Calculated properties

| crystal | space group | system | functional | result | observed |
|---|---|---|---|---|---|
| BeO8SiTa2 | I-4m2 | - | r2SCAN meta-GGA | shear modulus 131 GPa; Young's modulus 338 GPa | - |
| AsLuRh2SbV | P-4m2 | temperature: 300 | Boltzmann equation in PET-MAD, on a structure that the potential relaxed and DFT didn't | mean lattice thermal conductivity at 300 K by the Boltzmann equation in a learned potential 6.73 W/(m K); lattice thermal conductivity in its best direction at 300 K by the Boltzmann equation in a learned potential 7.24 W/(m K); lattice thermal conductivity in its worst direction at 300 K by the Boltzmann equation in a learned potential 5.69 W/(m K); ratio of the best direction's lattice thermal conductivity to the worst's at 300 K by the Boltzmann equation in a learned potential 1.27; mean lattice thermal conductivity with one isotope of each element at 300 K by the Boltzmann equation in a learned potential 6.73 W/(m K); mean width of the phonons, as a share of their frequency, at 300 K by the Boltzmann equation in a learned potential 0.96 % | - |
| AgBa8P5 | P2221 | - | r2SCAN meta-GGA | magnetic moment 0.00 μB per atom | - |
| BaCaCd2P4Sn2 | R3m | temperature: 300 | r2SCAN+rVV10 | lattice thermal conductivity in its best direction at 300 K by the Boltzmann equation in r2SCAN 3.23 W/(m K); mean lattice thermal conductivity with one isotope of each element at 300 K by the Boltzmann equation in r2SCAN 2.79 W/(m K); share of the heat-carrying phonons' scattering that is by four-phonon collisions at 300 K by the Boltzmann equation in r2SCAN 10.5 %; free path beyond which half of the heat is carried at 300 K by the Boltzmann equation in r2SCAN 21.2 nm; lattice thermal conductivity along a at 300 K by the Boltzmann equation in r2SCAN 3.23 W/(m K); lattice thermal conductivity along b at 300 K by the Boltzmann equation in r2SCAN 3.23 W/(m K) | - |
| Cs2SiTe3(11-2) surface | C2/m | - | r2SCAN+rVV10 | surface energy 0.23 J/m² | - |
| Ag2As2GaO10V | Pna21 | - | r2SCAN+rVV10 | volume 12.8 Å³ per atom | - |
| NiHfSi2O7 | C2 | - | r2SCAN+U | density 5.39 g/cm³; energy above competing phases 55 meV/atom | - |
| monoclinic Ga2Se3 | - | - | HSE06 hybrid DFT | computed least direct gap 2.14 eV; computed band gap with spin-orbit coupling 2.08 eV | band gap 1.98 eV (β, 300 K, electrical), band gap 1.96 eV (β, 300 K, indirect, electroabsorption) |
| ScSb3O6 | P21 | - | HSE06 hybrid DFT | computed least direct gap 3.44 eV | - |
| Mn4N3(100) surface | I4/mmm | - | r2SCAN meta-GGA | surface energy 0.85 J/m² | - |
| α-GaN | - | - | HSE06 hybrid DFT | computed least direct gap 3.16 eV; computed band gap with spin-orbit coupling 3.16 eV | band gap 3.5 eV (wurtzite, 300 K), band gap 3.44 eV (wurtzite, 300 K) |
| Sc3Ni2Os4 | C2/m | - | r2SCAN meta-GGA | volume 15.5 Å³ per atom | - |
| AsO6Sb3 | P213 | - | HSE06 hybrid DFT | formation energy -1.21 eV per atom | - |
| Al4Ga2NaNi | P4/mmm | - | DFT (PBEsol) | shear modulus 37 GPa; Young's modulus 96 GPa | - |
| Al2BeSe4 | Pmn21 | - | r2SCAN+rVV10 | formation energy -0.98 eV per atom | - |
| YSiF | P4/nmm | (001) surface | r2SCAN meta-GGA | work function 2.63 eV | - |
| NOP | I-43m | - | r2SCAN, Reuss's bound at 300 K | Reuss bulk modulus at 300 K by r2SCAN 14.4 GPa | NOP (alloy, I-42d): bulk modulus 71 GPa (X-ray diffraction in a diamond anvil cell to 48 GPa) |
| TaWC2 | R3m | - | a learned potential, on a structure that the potential relaxed and DFT didn't | volume by a learned potential, on a structure that it relaxed and DFT didn't 10.73 Å³ per atom; formation energy by a learned potential, on a structure that it relaxed and DFT didn't -0.310 eV per atom; energy above rivals by a learned potential, on a structure that it relaxed and DFT didn't 153 meV per atom | - |
| Tl4SrPbTi2S8 | P2 | (011) surface | r2SCAN+rVV10 | surface energy 0.39 J/m² | - |
| AlBBe | F-43m | temperature: 300, grain: 20 | Boltzmann equation in r2SCAN | mean width of the phonons, as a share of their frequency, at 300 K by the Boltzmann equation in r2SCAN 1.40 %; share of the lattice thermal conductivity that is tunnelling between modes at 300 K by the Boltzmann equation in r2SCAN 1.37 % | - |
| BeS | P63/mmc | - | HSE06 hybrid DFT | computed band gap 2.25 eV | BeS (F-43m): band gap 5.5 eV |
| CuPSi | R3m | - | HSE06 hybrid DFT | computed band gap 1.42 eV | - |
| Pd5SnGe2 | I4/mcm | - | DFT (PBEsol) | bulk modulus 164 GPa | - |
| Ba5Hf4O14Pd | P4/m | - | r2SCAN+rVV10 | shear modulus 96 GPa; Young's modulus 241 GPa | - |